Computed values

Formula; Space group; System; Functional; Average volume per atom [Å^3/atom]; experimental value
BiSBr (bismuth sulfide bromide); P-1; -; PET-OMAD-S+D3(BJ) (machine-learned potential); 25.4; BiSBr (Pnma): volume 26.00 Å³/atom (diffraction)
MgRh6Si4; P-6m2; -; GGA-PBEsol; 13.9; -
KS2Sc; P-3m1; -; r²SCAN; 23.3; KS2Sc (R-3m): volume 22.76 Å³/atom (292 K, diffraction)
AsNaSr; F-43m; -; r²SCAN; 31.1; AsNaSr (P-62m): volume 27.04 Å³/atom (diffraction)
AlGa4P6Sc; P3m1; -; r2SCAN+rVV10+SOC; 21.0; -
ordered Hg0.25Zn0.75S; P-43m; -; B3LYP+SOC; 22.2; -
O6PRa2Y; Fm-3m; -; PET-MAD-S 1.6 (machine-learned potential); 13.6; -
monoclinic nickel diphosphide; -; (010)-plane biaxial strain: -1.5%; GAM; 14.5; unstrained NiP2 (C2/c): volume 14.59 Å³/atom (diffraction)
ordered NaBeAs0.25P0.75; I4mm; at p = 3 GPa; SevenNet-l3i5+D3(BJ) (machine-learned potential); 14.7; -
MgCd4S5; R3m; -2.4% biaxial strain in the (11-20) plane; HSE; 24.3; -
Ag3Zn; Pm-3m; -; GGA-PBEsol; 16.0; -
BaNbO6ScSr; Cm; (001)-plane biaxial strain: -0.5%; PET-MAD-S 1.6 (machine-learned potential); 13.5; -
AlW; Fd-3m; -; vdW-DF2; 16.0; -
AgLiNaSb; P63mc; (0001)-plane biaxial strain: -0.5%; r²SCAN; 21.8; -
PRhZr; F-43m; -; PET-OMat-S+D3(BJ) (machine-learned potential); 17.3; -
FeHfSb2; P-3m1; -; r²SCAN; 20.6; -